First-principles data

We ran r²SCAN+U on ErFe3(BO3)4 in R32 (remark: 4f moments left out) and found that its largest atomic moment is 4.04 μB, its magnetisation is 0.00 T and its lead of parallel spins over the best other order is -25 meV per magnetic atom.

When GaRuO4 in Cmmm is calculated with DFT-r2SCAN, the energy of formation is -1.4 eV/atom.

When the (100) surface of rock-salt ZrN in Fm-3m is calculated with RPA, on RPBE's structures, the adsorption energy of CO in the RPA is -0.58 eV.

When MnPd2 in I4/mmm is calculated with DFT-r2SCAN, the mean energy of a set of vacancies is 1.47 eV.

We ran DFT-r2SCAN on NdCuO2 in R-3m and found that its volume is 17 Å³/atom. Experiment gives NdCuO2 (R-3m) a volume of 16.99 Å³/atom (diffraction).

We ran DFT-PBEsol on Zr4ZnGa10Al in P4mm and found that its density is 7.19 g/cm³, its energy above competing phases is 28 meV/atom and its states at Fermi level is 0.24 per eV per atom.

When ScNb2O6 in P21/c is calculated with DFT-r2SCAN, the density is 5.08 g/cm³, the energy above competing phases is 45 meV/atom, the cohesive energy is 6.88 eV/atom and the states at Fermi level is 0.33 per eV per atom.

We ran DFT-r2SCAN on Mn5Fe5Si6(110) surface in Amm2 (spin-unpolarized) and found that its surface energy is 2.4 J/m2.